DFT results

PdTaVS6, sheet by HSE06 => largest single-site spin moment (m_max) 1.729 Bohr magnetons
Ruddlesden–Popper Ca3Mn2O7 in Cmc21, orthorhombic, -1.5% uniaxial strain along [001] by PBEsol => largest single-site spin moment (m_max) 2.623 Bohr magnetons, strain energy 1.395 meV per atom, axial stress under uniaxial loading (tensile positive) -2.516 GPa
cubic Pb2TiMoO6 in Fm-3m, cubic by r2SCAN (remark: doubtful) => largest single-site spin moment (m_max) 1.418 Bohr magnetons
CdFeF4 in P4/mmm by LDA => largest single-site spin moment (m_max) 3.461 Bohr magnetons
triclinic Fe3SeO6 in P-1, triclinic by PBE+U => largest single-site spin moment (m_max) 3.740 Bohr magnetons
orthorhombic HfVTi2O8 in Cmm2, orthorhombic by optB86b-vdW => largest single-site spin moment (m_max) 0.889 Bohr magnetons
rhombohedral CaLa2FeO6 in R-3, rhombohedral, +0.5% uniaxial strain along [0001] by PBE+U => largest single-site spin moment (m_max) 3.732 Bohr magnetons
cubic Ni4TiSiO8 in F-43m, cubic by PBEsol+U => largest single-site spin moment (m_max) 1.666 Bohr magnetons
layered perovskite potassium tetrafluoronickelate(II), -1.2% biaxial strain in the (001) plane by vdW-DF-cx => largest single-site spin moment (m_max) 1.683 Bohr magnetons [experiment: unstrained K2NiF4 (K2NiF4 type, I4/mmm): ordered moment = 2 μB (for Ni)]
monoclinic BaSr3V2O8 in Cm, monoclinic by PBE+U => largest single-site spin moment (m_max) 0.970 Bohr magnetons
cubic K2AgFeF6 in Fm-3m, cubic by PBEsol => largest single-site spin moment (m_max) 4.069 Bohr magnetons
hexagonal CsTiBr3 in P63/mmc, hexagonal by LDA (remark: doubtful: the k-mesh, or the interpolation on it, may be too coarse) => largest single-site spin moment (m_max) 0.847 Bohr magnetons
FeRuVO6 in P42nm by PBE+U => largest single-site spin moment (m_max) 4.210 Bohr magnetons
tetragonal LuEuAu2In in P42/mnm, tetragonal by PBE+U => largest single-site spin moment (m_max) 6.740 Bohr magnetons
VNbO4 in Cmmm, spins alternating (010) planes by HSE03 => largest single-site spin moment (m_max) 1.459 Bohr magnetons
rhombohedral Li2MgMn3O8 in R-3m, rhombohedral, -2.4% biaxial strain in the (0001) plane, other dimensions held by PBE => largest single-site spin moment (m_max) 2.756 Bohr magnetons, strain energy 13.32 meV per atom, avg. in-plane stress (+ = tension) -8.698 GPa [experiment: unstrained Li2MgMn3O8 (cation-ordered cubic spinel, P4332): ordered moment = 3 μB (powder, for Mn, 1.8 K, SQUID magnetisation isotherm up to 7 T)]
monoclinic LaTiTaNbO8 in P2, monoclinic by r2SCAN => largest single-site spin moment (m_max) 0.831 Bohr magnetons
manganese aluminate spinel by PBE => largest single-site spin moment (m_max) 4.254 Bohr magnetons [experiment: ordered moment = 3.58 μB (spinel, for Mn, 4.2 K, tetrahedral site, inversion 0.042, not corrected for inversion, neutron diffraction)]
monoclinic Mg2Cr3FeO8 in C2/m, monoclinic by r2SCAN => largest single-site spin moment (m_max) 4.130 Bohr magnetons
tetragonal Na2V2CrO7 in P-421m, tetragonal by PBE+U => largest single-site spin moment (m_max) 3.610 Bohr magnetons
Mn2AsPS6, 2D sheet, +6% biaxial strain in its plane by LDA => largest single-site spin moment (m_max) 3.689 Bohr magnetons
monoclinic SrBi2Cr2O7 in C2, monoclinic by PBE+U => largest single-site spin moment (m_max) 2.900 Bohr magnetons
Ni9Al2Ge in P4/mmm, +2.25% biaxial strain in the (100) plane, other dimensions held by r2SCAN => largest single-site spin moment (m_max) 0.396 Bohr magnetons
rhombohedral CuV3O7 in R-3, rhombohedral by PBE+U => largest single-site spin moment (m_max) 0.940 Bohr magnetons
rutile cobalt(II) fluoride, +1.6% biaxial strain in the (001) plane, other dimensions held by HSE03 => largest single-site spin moment (m_max) 2.792 Bohr magnetons [experiment: unstrained CoF2 (rutile, P42/mnm): ordered moment = 2.57 μB (powder, for Co, neutron diffraction)]
monoclinic Li2MnP2O7 in C2/c, monoclinic by r2SCAN => largest single-site spin moment (m_max) 4.550 Bohr magnetons
tetragonal vanadium monoxide in I4/mmm, tetragonal, +5.4% shear strain between [110] and [001] by LAK => largest single-site spin moment (m_max) 2.540 Bohr magnetons, strain energy 3.558 meV per atom, shear stress τ 2.195 GPa
tetragonal TaVSe5 in I4mm, tetragonal by HSE06 => largest single-site spin moment (m_max) 1.371 Bohr magnetons
Mn3Fe2SiC in Cmcm by PBE => largest single-site spin moment (m_max) 2.440 Bohr magnetons
orthorhombic TiHf2NbO8 in Pmmm, orthorhombic by PBEsol => largest single-site spin moment (m_max) 0.277 Bohr magnetons
rhombohedral Li8VO6 in R-3, rhombohedral, +2.25% biaxial strain in the (0001) plane by PW91 => largest single-site spin moment (m_max) 0.945 Bohr magnetons
hexagonal KMnAs3O9 in P-6c2, hexagonal by r2SCAN => largest single-site spin moment (m_max) 4.540 Bohr magnetons